Computed values

At the r2SCAN level, Th3Ni3Sn4 in I-43d, #220 shows a magnetic moment per atom of 0.00 μB/atom. According to r2SCAN, K2MnCr2S6 in C2/m, #12 has a mean free path above which phonons carry half of the heat at room temperature (Boltzmann transport, r²SCAN) of 13.0 nm and a 4-phonon to total scattering rate ratio for heat-carrying modes (phonon BTE, r2SCAN, 300 K) of 9.8 %. According to r2SCAN's bands fitted to HSE06's (with spin-orbit coupling), CaMgZnAs2 in P3m1, #156 (temperature: 900, bands: hse06, doping: 20) has a signed HSE06+SOC energy gap of the underlying bands (negative = overlap) of 1.50 eV. According to r2SCAN, Sc6O5 in C2/m, #12 has an intrinsic resistivity at 300 K of 85.6 micro-ohm cm. At the r2SCAN+rVV10 level, Ba2ZnSb2 in Ibam, #72 shows a K0 of 37 GPa. According to r2SCAN, Ni2NbGa in P63/mmc, #194 (remark: the magnetic order is undecided) has a largest atom-resolved magnetic moment of 0.08 μB, a volume magnetization μ0M of 0.04 T, a magnitude of the spin polarisation of the Fermi-level density of states of 35 % and a lowest energy among non-FM spin configurations, referenced to FM of 1 meV per magnetic atom. According to r2SCANh, SrIn2O4 in P63, #173 has a high-frequency dielectric constant of 3.53, a min ω_opt(Γ) of -82 1/cm and a maximum phonon frequency ω_max at Γ (with NAC) of 779 1/cm. According to phonons at Γ and the response to a field (r2SCAN+rVV10), CuMg2AlSe4 in I-42m, #121 has a low-frequency dielectric constant used as input to AMSET of 7.6 and an effective phonon energy for polar optical scattering of 41 meV. According to r2SCAN, Sm2AlGe6 in C2/m, #12 has a density ρ of 6.79 g/cm^3, a formation energy with respect to competing phases of 29 meV per atom and a Fermi-level density of states of 0.24 per eV per atom. At the r2SCAN level, AgCuInGaTe4 in I-4 shows a magnetic moment per atom of 0.00 μB/atom. In experiments on LaZn2Al2 (I4/mmm), the volume is 20.29 Å³/atom (diffraction). According to RPBE, LaZn2Al2 in I4/mmm, #139 (compare: elements) has a V_RPBE of 20.63 Å³ per atom and an energy of formation E_f at the RPBE level of -0.445 eV per atom. At the r2SCAN, at 300 K with vibrations level, PtGeS in Pca21 shows a phonon-corrected volume V at room temperature from the r2SCAN meta-GGA of 17.25 Å³ per atom. According to phonons alone in r2SCAN, at 300 K, Ti5Rh6Cu in Immm, #71 has an electron mean free path λ at room temperature (r2SCAN, with any SOC correction) of 2.2 nm and a ρph(300 K) of 92.84 micro-ohm cm. According to Boltzmann equation in r2SCAN+rVV10, with Li's mass set to 63.5, Li2Ba2ThS5 in C2/m (temperature: 300, mass of: Li, mass: 63.5) has a relative coherence contribution to the lattice thermal conductivity at room temperature (BTE, r2SCAN, one element's mass changed) of 7.48 %, a relative weight of four-phonon processes in the scattering of heat-conducting phonons at room temperature after changing the mass of one atomic species (r2SCAN Boltzmann transport) of 10.4 %, a phonon MFP at 50% κL accumulation at room temperature from the r2SCAN BTE with the atomic mass of one element modified of 21.4 nm, a κL along a at room temperature (BTE, r2SCAN, one element's mass modified) of 1.50 W m⁻¹ K⁻¹, a b-direction κph at room temperature from the Peierls–Boltzmann equation at the r²SCAN level, with one element assigned a different atomic mass of 2.77 W m⁻¹ K⁻¹ and a κph ∥ c (300 K, phonon BTE, DFT-r2SCAN, modified mass for one element) of 1.21 W m⁻¹ K⁻¹. At the r2SCAN level, Sr4GaSi3 in Pmm2, #25 shows a density ρ of 3.66 g/cm^3, a formation energy with respect to competing phases of 3 meV per atom, an E_coh per atom of 3.55 eV per atom and a Fermi-level density of states of 0.24 per eV per atom. At the r2SCAN, for the best-conducting or the mean polarisation level, Sc4GeS3 in I4/mmm (remark: above a zero of ε1 at 1.45 eV that is too damped to count) shows a first plasmon energy Ep (best-conducting or mean polarisation) of 18.77 eV.